- 1T-palladium ditelluride: PBEsol cell length a 4.034 angstrom, unit cell dimension c 5.086 angstrom [experiment: a = 4.037, c = 5.126 Å (Cd(OH)2 type, 293 K, X-ray powder diffraction)]
- monoclinic CuS4Zn (space group P2_1/c): PBE formation energy -0.22 eV/atom
- TiSi2, (001) film, about 7 Å thick, with Mo for the outermost Si: r2SCAN electron work function 4.76 eV
- MgZn2Te3 (space group P3m1), (11-20) surface, 8.9 Å film: r²SCAN+rVV10 ionization potential 5.66 eV
- orthorhombic AsGeSe (space group Pnna), 2D form, N = 3 layers: r²SCAN+D3(BJ) electron affinity 3.80 eV
- monoclinic Si6VW2 (space group C2/m): PBE density of states N(E) averaged over approximately EF ± 0.2 eV 0.317 states/eV per atom
- B1 calcium telluride, neutral vacant Te site, 32 atoms per supercell: PBE computed largest eigenvalue gap in the neighborhood of the Fermi level 1.355 eV, computed ε(lowest unoccupied) − ε(highest occupied) 0.244 eV [experiment: undoped CaTe (Fm-3m): optical gap 4.1 eV]
- trigonal Co2NiSi6 (space group P-3m1), (11-20) facet, thickness t = 3.8 Å: SevenNet-l3i5 (machine-learned potential) γ_surf 1.58 J/m²
- GeSb2S2Te2 (space group R3m), sheet, 1 layer: LDA (remark: doubtful) ionization potential 5.20 eV
- orthorhombic GeNiPd (space group Pmn2_1), (1 0 0) facet, thickness t = 5.9 Å: r2SCAN electron work function 4.74 eV
- trigonal Mo2SSe2Te (space group P3m1), neutral vacant S site, 24 atoms per supercell, pure elements as reference: PBE+D3(BJ) ΔEf 3.65 eV
- tetragonal Ba2NbO6Zr (space group P4/mmm): PBEsol density of states N(E) averaged over approximately EF ± 0.4 eV 0.196 states/eV per atom
- CoCr, film with its surfaces parallel to the (110) planes, film thickness ~9 Å, {100}-oriented with respect to the parent cubic axes, Mn in place of the outermost Cr: PBE (remark: doubtful) electron work function 4.20 eV
- monoclinic ordered In0.75Ga0.25Se (space group Pm), 2D form, 1 ML: PBE+D3(BJ) average electron effective mass 0.18 m_e
- rhombohedral LaNi2Si (space group R-3m): rVV10 (remark: doubtful: it includes the strain energy of another functional's geometry) formation energy -0.60 eV/atom
- triclinic NbSe8Ta2V (space group P-1): PET-OMat-S (machine-learned potential) (remark: not the ground state) B0 55 GPa